{"formula": "CuSbAs2", "sg": "I-42d", "xc": "MACE-MPA-0 (machine-learned potential)", "lowest optical-branch frequency at the BZ center (negative for an imaginary mode) [cm-1]": 62.22}
{"formula": "ScIr2Ga2", "sg": "I4/mmm", "xc": "DFT (r2SCAN)", "electronic DOS in a window of about ±0.2 eV centered on the Fermi energy [states/eV per atom]": 0.447, "Hill-averaged shear modulus G_H [GPa]": 39.50, "VRH Young's modulus [GPa]": 109.4, "single-crystal elastic constant C11 [GPa]": 206.5, "single-crystal elastic constant C12 [GPa]": 138.9, "single-crystal elastic constant C13 [GPa]": 123.4}
{"formula": "TaSiGe", "sg": "P4/nmm", "xc": "DFT (PBEsol)", "theoretical density [g/cm3]": 9.821, "mean NN distance [Å]": 2.603, "unit cell dimension a [Å]": 3.441, "unit-cell edge length c [Å]": 8.046, "mean distance between the germanium site and the 9 closest atoms [Å]": 2.804}
{"formula": "FrCsAt2", "sg": "P4/mmm", "case": "-0.8% biaxial strain in the (001) plane", "xc": "DFT (r2SCAN)", "unit cell dimension a [Å]": 6.677, "unit-cell edge length c [Å]": 4.782, "theoretical density [g/cm3]": 6.043, "mean NN distance [Å]": 4.107, "shortest At–X distance (X in the first shell) [Å]": 4.107, "maximum first-shell At–neighbour separation r_max [Å]": 4.107}
{"formula": "InAl2BP4", "sg": "R3m", "case": "at 16 GPa", "xc": "DFT (r2SCAN)", "remark": "doubtful: the gap is so narrow that the bands may be crossed or inverted", "calculated energy band gap [eV]": 0.1}
{"formula": "Sn5Ge2Si3", "sg": "Imm2", "case": "-2.4% biaxial strain in the (100) plane, other dimensions held", "xc": "DFT (r2SCAN)", "mean NN distance [Å]": 2.540, "shortest Si–X distance (X in the first shell) [Å]": 2.413, "maximum first-shell Si–neighbour separation r_max [Å]": 2.574}
{"formula": "Tl2NiBr5", "sg": "I4mm", "xc": "DFT (r2SCAN)", "ΔH_f [eV per atom]": -0.8}
{"formula": "Pb2SnSTe2", "sg": "P3m1", "case": "+0.8% biaxial strain in the (0001) plane", "xc": "DFT (LDA)", "remark": "without LO-TO splitting", "ω_max(Γ) [cm-1]": 178}
{"formula": "Ca6MgCd3In2", "sg": "I4mm", "xc": "DFT (r2SCAN)", "ΔH_f [eV per atom]": -0.4}
{"formula": "Mo6CuAl", "sg": "Pm-3", "xc": "PET-MAD-S 1.6 (machine-learned potential)", "volume per atom [Å^3/atom]": 15}
{"formula": "TlNaS", "sg": "P4/nmm", "xc": "PET-OMAD-S+D3(BJ) (machine-learned potential)", "remark": "doubtful: the cell is unstable against strain in DFT", "single-crystal elastic constant C11 [GPa]": 52.81, "single-crystal elastic constant C12 [GPa]": 21.89, "single-crystal elastic constant C13 [GPa]": 23.09, "single-crystal elastic constant C33 [GPa]": 67.44, "single-crystal elastic constant C44 [GPa]": -6.78}
{"formula": "NiTaP2", "sg": "P63/mmc", "xc": "hybrid DFT (HSE06)", "remark": "without LO-TO splitting", "ω_max(Γ) [cm-1]": 375}
{"formula": "TiTaV2Ge2", "sg": "P4mm", "xc": "SevenNet-0 (machine-learned potential)", "Hill-averaged shear modulus G_H [GPa]": 26.00, "VRH Young's modulus [GPa]": 73.98, "single-crystal elastic constant C11 [GPa]": 163.3, "single-crystal elastic constant C12 [GPa]": 160.2, "single-crystal elastic constant C13 [GPa]": 136.9, "single-crystal elastic constant C33 [GPa]": 252.0}
{"formula": "NbSbO5", "sg": "P4/n", "xc": "PET-OMat-S (machine-learned potential)", "volume per atom [Å^3/atom]": 14}
{"formula": "Sr2LuBiO6", "sg": "Fm-3m", "xc": "DFT (PBEsol)", "highest Γ-point phonon frequency of the simulation cell [cm-1]": 747.5}
{"formula": "InAl2P3", "sg": "I-4m2", "xc": "DFT (r2SCAN)", "volume per atom [Å^3/atom]": 22}
{"formula": "ordered Si0.5Sn0.25Ge0.25", "sg": "Cc", "xc": "HSEsol", "volume per atom [Å^3/atom]": 23}
{"formula": "M'-GdTaO4", "case": "+2% biaxial strain in the (001) plane, other dimensions held", "xc": "TASK", "net magnetization [μ_B/atom]": 1.2, "observed": "unstrained GdTaO4 (C2/c): saturation moment per atom 1.147 μB (powder, saturating magnetisation at 2 K and 9 T)"}
{"formula": "Al2B2P3Sb", "sg": "R3m", "xc": "DFT (LDA)", "m_h* (harmonic average over directions) [m0]": 0.317}
{"formula": "Na3Li2InO4", "sg": "C2", "xc": "DFT (PBEsol)", "volume per atom [Å^3/atom]": 14}
{"formula": "KSrHgBi", "sg": "F-43m", "xc": "hybrid DFT (HSE06)", "calculated energy band gap [eV]": 1.1}
{"formula": "SrMnRuP2", "sg": "I-4m2", "xc": "DFT (r2SCAN)", "remark": "not the ground state; doubtful: it relaxed to a cell whose proportions differ from the given one's by over 8%", "calculated energy band gap [eV]": 0.0}
{"formula": "Zr3Sc3Ru2Pt4", "sg": "I4/mmm", "xc": "MACE-MPA-0 (machine-learned potential)", "ΔH_f [eV per atom]": -1.0}
{"formula": "BaMgAsBr", "sg": "P4/nmm", "xc": "vdW-DF2", "Debye temperature Θ_D from the average sound velocity [K]": 182.3}